Simulation summary

Mn (space group Fm3̄m, cubic) was studied in DFT-PBE (remark: doubtful), where its unit-cell edge length a equals 3.509 Å.
P substituting for C (site 4 of 4) in TiSi3C4 (space group P3m1) (1 in 16) was studied in DFT (LDA), where its unit-cell edge length a equals 3.150 Å, its length of lattice vector c equals 10.40 Å, its average distance from the dopant site to its 4 nearest neighbors equals 2.247 Å and its relative change in volume per atom equals 3.410 %.
Within DFT-PBE, a (001) surface slab of Te (film thickness ~10 Å) is found to have a unit-cell edge length a of 4.527 Å, a b lattice parameter of 4.527 Å, a nearest-neighbor distance averaged over all atoms of 3.052 Å and a thickness d from the bottommost to the topmost atom of 6.103 Å.
zinc-blende CdS (space group F-43m) was studied in DFT-PBE, where its unit-cell edge length a equals 5.937 Å, its crystallographic density Dx equals 4.585 g/cm3, its nearest-neighbor distance averaged over all atoms equals 2.571 Å and its average distance from S to its 4 nearest neighbors equals 2.571 Å. Experiment gives CdS (F-43m) a = 5.82 Å (zincblende, synthetic) and a density of 4.82 g/cm³ (cubic).
Within DFT (r2SCAN), a Sn dopant on a Mg site (site 2 of 7) in GaMg₁₄Ba (space group Amm2, orthorhombic) (with 1.79% tin) is found to have a unit-cell edge length a of 10.36 Å, a b lattice parameter of 6.360 Å, a length of lattice vector c of 11.77 Å, an average distance from the dopant site to its 12 nearest neighbors of 3.238 Å and a relative change in volume per atom of -0.022 %.
A Hf dopant on a Nb site in NbP (space group I4₁md, tetragonal) (sublattice concentration 1/18) was studied in DFT (r2SCAN), where its unit-cell edge length a equals 3.342 Å, its length of lattice vector c equals 11.49 Å, its average distance from the dopant site to its 6 nearest neighbors equals 2.582 Å and its relative change in volume per atom equals 0.705 %.
Within rev-vdW-DF2, In substituting for W in NbWSe2Te2 (space group P3m1) (1 in 4) is found to have a unit-cell edge length a of 3.563 Å, a length of lattice vector c of 13.28 Å, an average distance from the dopant site to its 6 nearest neighbors of 2.841 Å and a relative change in volume per atom of 3.133 %.
A Ga dopant on a Si site in GeSiO₄ (space group Cmmm, orthorhombic) (in-plane biaxial strain of +1%, (001)-oriented ({001} in the tetragonal setting), 1 of 4 sites doped) was studied in DFT-PBEsol, where its unit-cell edge length a equals 6.145 Å, its b lattice parameter equals 6.202 Å, its length of lattice vector c equals 2.820 Å, its average distance from the dopant site to its 6 nearest neighbors equals 1.940 Å and its relative change in volume per atom equals 1.962 %.
Within DFT-PBE, Fe substituting for Ni in NiO (space group I4/mmm) (under +2.4% of biaxial strain in the (001) plane, 12.5% Fe) (remark: not the ground state) is found to have a unit-cell edge length a of 3.045 Å, a length of lattice vector c of 4.156 Å, an average distance from the dopant site to its 6 nearest neighbors of 2.125 Å and a relative change in volume per atom of 1.116 %.
TiNbCo6 (space group P4/mmm) was studied in DFT-PBEsol, where its unit-cell edge length a equals 3.555 Å, its length of lattice vector c equals 7.097 Å, its crystallographic density Dx equals 9.152 g/cm3, its nearest-neighbor distance averaged over all atoms equals 2.497 Å and its average distance from Nb to its 12 nearest neighbors equals 2.526 Å.
Within PBE+D3(BJ), Nb substituting for V in WVS2Te2 (space group P-6m2) (1 in 4) is found to have a unit-cell edge length a of 3.277 Å, a length of lattice vector c of 13.14 Å, an average distance from the dopant site to its 6 nearest neighbors of 2.747 Å and a relative change in volume per atom of 1.165 %.
Within rev-vdW-DF2, SnO (space group Pmn2₁, orthorhombic) is found to have a unit-cell edge length a of 3.365 Å, a b lattice parameter of 5.862 Å, a length of lattice vector c of 3.859 Å, a crystallographic density Dx of 5.877 g/cm3, a nearest-neighbor distance averaged over all atoms of 2.149 Å and a mean interlayer spacing ⟨d⟩ of 5.862 Å. Experiment gives SnO (tetragonal, P4/nmm) a density of 6.45 g/cm³ (298 K).
Ta₂O₅ (space group Cmmm, orthorhombic) was studied in DFT (LDA), where its unit-cell edge length a equals 3.822 Å, its b lattice parameter equals 12.95 Å and its length of lattice vector c equals 3.848 Å.
Sn₂Au₇Cs₄ (space group R3̄m, rhombohedral) was studied in DFT (r2SCAN), where its unit-cell edge length a equals 6.931 Å and its length of lattice vector c equals 29.68 Å. Measurements on it find a = 6.844, c = 29.233 Å (diffraction).
TiMoS2Te2 (space group P-6m2) was studied in rev-vdW-DF2, where its unit-cell edge length a equals 3.309 Å and its length of lattice vector c equals 13.61 Å.
zinc-blende ZnTe was studied in DFT (r2SCAN), where its unit-cell edge length a equals 6.112 Å. Experimentally, it has a = 6.089 Å.